First-principles data

manganese telluride (MnTe) [Cmc2₁], +0.75% [010] uniaxial strain by HSEsol -> magnetization M 0.00 μ_B/atom
Re2FeCu [Pmm2], -3.6% uniaxial strain along [001], other dimensions held by vdW-DF-cx -> magnetization M 0.32 μ_B/atom
magnesium iron oxide (MgFeO₃) [R3̄], -2% [0001] uniaxial strain by DFT-LDA -> magnetization M 0.40 μ_B/atom
L12 MnPd₃ by DFT-LDA -> magnetization M 1.07 μ_B/atom
strontium cobalt chromium oxide (Sr₂CoCr₂O₆) [I4/mmm] by PBE+U -> magnetization M 0.87 μ_B/atom
iron aluminum boride (Fe₂AlB₂) [Cmmm] by MS2 -> magnetization M 0.58 μ_B/atom; vs experimental value: net moment 0.48 μB/atom (at 2 K, by magnetometry, on a single crystal)
MnCoSb₂As₂ [Pm], external pressure of 4 GPa by GGA-PBE -> magnetization M 0.14 μ_B/atom
indium iron oxide (InFe₃O₆) [R3] by r2SCAN+rVV10 -> magnetization M 0.50 μ_B/atom
CuMnSeTe [Cm] by GGA-PBE -> magnetization M 0.00 μ_B/atom
intermetallic InCo [Pm3̄m] by GGA-PBEsol -> magnetization M 0.17 μ_B/atom
CoCl2, sheet, +2.4% biaxial strain in its plane by r²SCAN -> magnetization M 1.00 μ_B/atom
NiFe [C2/m] by r²SCAN -> magnetization M 1.76 μ_B/atom; vs experimental value: Fe0.5Ni0.5 (alloy, Fm-3m): saturation moment per atom 1.65 μB (magnetisation)